First-principles data

DFT-r2SCAN run on TaNb7Mn16Sn8 intermetallic (Fm-3m) finished: mean atomic volume = 16.5 Å^3/atom
optB86b-vdW run on zinc indium sulfide (Zn2In2S5) (R3m) finished: mean atomic volume = 22.1 Å^3/atom [experiment: volume = 22.00 Å³/atom (diffraction)]
DFT-r2SCAN run on ordered In0.5Al1.5O3 (Pna21) finished: mean atomic volume = 10.1 Å^3/atom
DFT-r2SCAN run on Rb2FeAl3 intermetallic (C2/m) finished: mean atomic volume = 38.7 Å^3/atom
DFT-r2SCAN run on Th3OsIrGa2 intermetallic (Imm2) finished: mean atomic volume = 23.1 Å^3/atom
HSE06+D3 run on CdSbAs (I212121) finished: mean atomic volume = 26.2 Å^3/atom
DFT-r2SCAN run on copper zirconium titanium oxide (Cu4ZrTi2O8) (P2/m) finished: mean atomic volume = 12.6 Å^3/atom
r²SCAN+U run on NaNiMn12Fe3W6O36 (P1) finished: mean atomic volume = 11.5 Å^3/atom
r²SCAN+rVV10 run on HfO4C (P-1) finished: mean atomic volume = 11.6 Å^3/atom
DFT-HSE06 run on manganese palladium fluoride (Mn3PdF8) (R-3) finished: mean atomic volume = 12.2 Å^3/atom
DFT-r2SCAN run on WCuSi (Ibam) finished: mean atomic volume = 13.3 Å^3/atom
DFT-PBEsol run on TiNb2Co4Zn intermetallic (P4/mmm) finished: mean atomic volume = 13.0 Å^3/atom
vdW-DF-cx run on GeSbTe3 (R3m) finished: mean atomic volume = 29.1 Å^3/atom
DFT-r2SCAN run on Co4ZnGa3 intermetallic (Im-3m) finished: mean atomic volume = 11.7 Å^3/atom
r²SCAN+rVV10 run on HgTl2GeTe4 (I-42m) finished: mean atomic volume = 31.6 Å^3/atom [experiment: volume = 30.85 Å³/atom (175 K, diffraction)]
r²SCAN+rVV10 run on bismuth manganese tin sulfide (Bi2MnSnS6) (R3) finished: mean atomic volume = 23.8 Å^3/atom